First-principles data

[AM05] BiTlTe2 (space group R-3m): length of lattice vector a = 4.517 Å, cell length c = 23.363 Å; vs expt.: a = 4.509, c = 23.13 Å (F5_1)
[HSEsol] SnHf2C MAX phase: length of lattice vector a = 3.291 Å, cell length c = 14.431 Å; vs expt.: a = 3.32, c = 14.388 Å
[HSEsol] orthorhombic YF3: length of lattice vector a = 6.322 Å, unit-cell edge length b = 6.803 Å, cell length c = 4.333 Å; vs expt.: a = 6.354, b = 6.854, c = 4.395 Å (diffraction, on the paper's own axes)
[AM05] alpha-NiS: length of lattice vector a = 3.403 Å, cell length c = 5.064 Å; vs expt.: a = 9.616 Å (hexagonal)
[DFT (r2SCAN)] antifluorite Rb2O (space group Fm-3m): length of lattice vector a = 6.746 Å; vs expt.: a = 6.755 Å (anti-fluorite, 298 K)
[revPBE+D3] spinel Sn3N4 (space group Fd-3m): length of lattice vector a = 9.056 Å; vs expt.: a = 9.037 Å (powder, neutron diffraction)
[revPBE+D3] β-MoMgO4 (remark: D3 may have made this false): length of lattice vector a = 10.321 Å, unit-cell edge length b = 9.315 Å, cell length c = 7.059 Å, β angle = 106.88 °
[DFT-LDA] CoPt3 (space group Pm-3m): length of lattice vector a = 3.801 Å; vs expt.: a = 3.83 Å (cP4)
[RPBE] GaSm4SbS9 (space group Aea2): length of lattice vector a = 13.871 Å, unit-cell edge length b = 14.314 Å, cell length c = 14.665 Å; vs expt.: a = 13.64, b = 13.983, c = 14.166 Å (293 K, diffraction, on the paper's own axes)
[BLYP] cubic ThO2: length of lattice vector a = 5.681 Å; vs expt.: a = 5.597 Å (cubic)
[r²SCAN0] B2 GaRh (space group Pm-3m): length of lattice vector a = 2.979 Å; vs expt.: a = 3.006 Å (B2)
[revTPSS] Heusler MnCo2Si (space group Fm-3m): length of lattice vector a = 5.562 Å; vs expt.: a = 5.654 Å (L21, 298 K)
[B3LYP] Zn2GeO4 (space group R-3): length of lattice vector a = 14.407 Å, cell length c = 9.629 Å; vs expt.: a = 14.27, c = 9.581 Å (diffraction)
[DFT (r2SCAN)] beta-GaS: length of lattice vector a = 3.595 Å, cell length c = 16.193 Å; vs expt.: a = 3.587, c = 15.504 Å (2H hexagonal (beta), X-ray diffraction)
[DFT (r2SCAN)] HgF2 (space group Fm-3m): length of lattice vector a = 5.552 Å; vs expt.: a = 5.55 Å (fluorite type (C1))
[DFT (r2SCAN)] wurtzite ZnS (space group P63mc): length of lattice vector a = 3.807 Å, cell length c = 6.244 Å; vs expt.: a = 3.82, c = 6.25 Å (wurtzite)
[DFT (PBEsol)] TiS3 (space group P2_1/m): length of lattice vector a = 4.902 Å, unit-cell edge length b = 3.365 Å, cell length c = 8.860 Å, β angle = 97.15 °; vs expt.: a = 4.973, b = 3.405, c = 8.815 Å (powder XRD at room temperature, on the paper's own axes)
[optB86b-vdW] ordered Ba0.6Sr0.4TiO3 (space group C2/m): length of lattice vector a = 16.791 Å, unit-cell edge length b = 5.602 Å, cell length c = 6.861 Å, β angle = 105.80 °
[SCAN] YTe3 (space group Cmcm): length of lattice vector a = 4.310 Å, unit-cell edge length b = 26.208 Å, cell length c = 4.312 Å
[DFT (PBEsol)] Co2FeSi (space group Fm-3m): length of lattice vector a = 5.549 Å; vs expt.: a = 5.645 Å (powder XRD)
[r²SCAN+rVV10] δ-Y2S3 (space group P21/m): length of lattice vector a = 10.172 Å, unit-cell edge length b = 4.014 Å, cell length c = 17.570 Å, β angle = 98.66 °
[DFT (r2SCAN)] NiCO3 (space group R-3c): length of lattice vector a = 4.593 Å, cell length c = 14.640 Å; vs expt.: a = 4.608, c = 14.805 Å (calcite type)
[rev-vdW-DF2] NaH3Se2O6 (space group P21/c): length of lattice vector a = 5.767 Å, unit-cell edge length b = 4.801 Å, cell length c = 11.619 Å, β angle = 118.51 °
[r²SCAN+D4] YAG (Al5Y3O12): length of lattice vector a = 11.983 Å; vs expt.: a = 11.98 Å (garnet, powder XRD)
[AM05] CeB6 (space group Pm-3m): length of lattice vector a = 4.087 Å; vs expt.: a = 4.141 Å (cubic hexaboride)
[r²SCAN+D4] orthorhombic WTe2: length of lattice vector a = 3.503 Å, unit-cell edge length b = 6.284 Å, cell length c = 14.476 Å; vs expt.: a = 3.496, b = 6.282, c = 14.073 Å (orthorhombic Td, earlier experimental lattice parameter, on the paper's own axes)
[DFT (PBEsol)] calcite-type FeBO3: length of lattice vector a = 4.609 Å, cell length c = 14.345 Å; vs expt.: a = 4.626, c = 14.493 Å (diffraction)
[DFT (PBEsol)] KSi2P3 (space group C2/c): length of lattice vector a = 10.105 Å, unit-cell edge length b = 10.103 Å, cell length c = 21.049 Å, β angle = 96.88 °
[r²SCAN+D3] rock-salt EuSe (space group Fm-3m): length of lattice vector a = 6.079 Å; vs expt.: a = 6.2 Å
[DFT-LDA] Ta2Ca2O7 (space group C2): length of lattice vector a = 12.567 Å, unit-cell edge length b = 7.290 Å, cell length c = 41.922 Å, β angle = 95.59 °
[MS2] D023 Al3Hf: length of lattice vector a = 3.966 Å, cell length c = 17.038 Å; vs expt.: a = 3.99, c = 17.15 Å (X-ray diffraction)
[SCAN] B2 RhY: length of lattice vector a = 3.403 Å; vs expt.: a = 3.41 Å (CsCl type, 298 K)